When Zn4Si2O7(OH)2·H2O (space group Imm2) is calculated with r2SCAN+rVV10, the ΔE<sub>f</sub> is -1.9 eV/atom. As measured, Zn4Si2O7(OH)2·H2O (Imm2) has a formation enthalpy of -3865 kJ/mol for Zn4Si2H4O10 (298.15 K, melt solution calorimetry).

We ran r2SCAN on CdPd2F6 (space group P21/c) and found that its ΔE<sub>f</sub> is -1.8 eV/atom.

We ran r2SCAN on Na3Li2Au3O4 (space group P1) and found that its ΔE<sub>f</sub> is -1.1 eV/atom.

We ran r2SCAN+D4 on monoclinic N<sub>2</sub>TeS<sub>2</sub>Cl<sub>2</sub> (space group C2/c, #15) and found that its ΔE<sub>f</sub> is 0.0 eV/atom.

We ran PBE on orthorhombic Cs<sub>4</sub>BaEuTe<sub>4</sub> (space group I222, #23) and found that its ΔE<sub>f</sub> is -1.2 eV/atom.

When tetragonal Cr<sub>4</sub>PtCuAu<sub>2</sub> (space group P4/mmm, #123) is calculated with PBE, the ΔE<sub>f</sub> is 0.0 eV/atom.

We ran r2SCAN on orthorhombic NpPuB<sub>8</sub> (space group Cmmm, #65) and found that its ΔE<sub>f</sub> is -0.6 eV/atom.

We ran r2SCAN on Gd3Co4Zn2Si6 (space group I4/mmm) and found that its ΔE<sub>f</sub> is -0.6 eV/atom.

When orthorhombic Zr<sub>2</sub>Pt<sub>2</sub>AlSb (space group Pmn2<sub>1</sub>, #31) is calculated with r2SCAN+D3, the ΔE<sub>f</sub> is -1.1 eV/atom.

We ran r2SCAN+rVV10 on monoclinic Eu<sub>3</sub>Si<sub>2</sub>Se<sub>6</sub> (space group C2/m, #12) and found that its ΔE<sub>f</sub> is -1.5 eV/atom.

We ran r2SCAN on tetragonal ThTc<sub>2</sub>Ru<sub>2</sub>B<sub>4</sub> (space group P4<sub>2</sub>, #77) (spin polarisation off) and found that its ΔE<sub>f</sub> is -0.5 eV/atom.

We ran r2SCAN on orthorhombic Fe<sub>2</sub>MnGa (space group Cmcm, #63) and found that its ΔE<sub>f</sub> is -0.1 eV/atom.

When KV4C3O2 (space group R-3m) is calculated with r2SCAN, the ΔE<sub>f</sub> is -1.2 eV/atom.

When monoclinic SrNiMnO<sub>4</sub> (space group P2<sub>1</sub>/m, #11) is calculated with r2SCAN, the ΔE<sub>f</sub> is -2.2 eV/atom.

When Rb2BeF4 (space group P-3m1) is calculated with PBE, the ΔE<sub>f</sub> is -3.0 eV/atom.

We ran r2SCAN+U on rhombohedral NaTlFe<sub>2</sub>O<sub>6</sub> (space group R3, #146) and found that its ΔE<sub>f</sub> is -1.3 eV/atom.

We ran r2SCAN on orthorhombic Sr<sub>2</sub>CoMnO<sub>5</sub> (space group Ima2, #46) and found that its ΔE<sub>f</sub> is -2.4 eV/atom.

We ran PBE on Eu2GdGaS5 (space group P-1) and found that its ΔE<sub>f</sub> is -1.7 eV/atom.

When cubic Cu<sub>2</sub>O (space group Pn-3m, #224) is calculated with r2SCAN, the ΔE<sub>f</sub> is -0.5 eV/atom. Measurements on it find a formation enthalpy of -0.5825 eV/atom (cuprite, 298 K).

We ran r2SCAN+U+rVV10 on spinel Co2TiO4 (space group Fd-3m) and found that its ΔE<sub>f</sub> is -2.1 eV/atom. As measured, Co2TiO4 (Fd-3m) has a formation enthalpy of -1447 kJ/mol (298 K).

When MgScTi2O6 (space group R3) is calculated with r2SCAN+rVV10, the ΔE<sub>f</sub> is -3.4 eV/atom.

When triclinic BiAl4Se5 (space group P1) is calculated with r2SCAN+rVV10, the ΔE<sub>f</sub> is -0.7 eV/atom.

We ran r2SCAN on monoclinic Na<sub>3</sub>ZnMnO<sub>5</sub> (space group P2<sub>1</sub>, #4) and found that its ΔE<sub>f</sub> is -1.8 eV/atom.

We ran r2SCAN on orthorhombic Y<sub>12</sub>Co<sub>5</sub>Cu<sub>2</sub> (space group Imm2, #44) and found that its ΔE<sub>f</sub> is 0.0 eV/atom.

When Os4Be2Si3 (space group Cmmm) is calculated with r2SCAN, the ΔE<sub>f</sub> is -0.3 eV/atom.

We ran PBE on hexagonal Ca<sub>2</sub>CuZn<sub>2</sub>P<sub>3</sub> (space group P6<sub>3</sub>/mmc, #194) and found that its ΔE<sub>f</sub> is -0.8 eV/atom.

We ran r2SCAN on rhombohedral Mg<sub>5</sub>Au<sub>6</sub>Sn<sub>9</sub> (space group R3m, #160) and found that its ΔE<sub>f</sub> is -0.3 eV/atom.

We ran r2SCAN on orthorhombic LaGdPdTe<sub>3</sub> (space group Cmcm, #63) and found that its ΔE<sub>f</sub> is -1.5 eV/atom.

When orthorhombic LiMn<sub>3</sub>O<sub>4</sub> (space group Cmmm, #65) is calculated with r2SCAN+U, the ΔE<sub>f</sub> is -2.0 eV/atom.

We ran r2SCAN+U+rVV10 on monoclinic Tl<sub>3</sub>MnBr<sub>5</sub> (space group C2/c, #15) and found that its ΔE<sub>f</sub> is -1.0 eV/atom.

When trigonal Ta<sub>2</sub>N (space group P-3m1, #164) is calculated with r2SCAN, the ΔE<sub>f</sub> is -0.9 eV/atom. In experiments on Ta2N (hexagonal), the formation enthalpy is -64.7 kcal/mol (298 K).

When Ba2ThN2 (space group P-3m1) is calculated with vdW-DF-cx, the ΔE<sub>f</sub> is -1.1 eV/atom.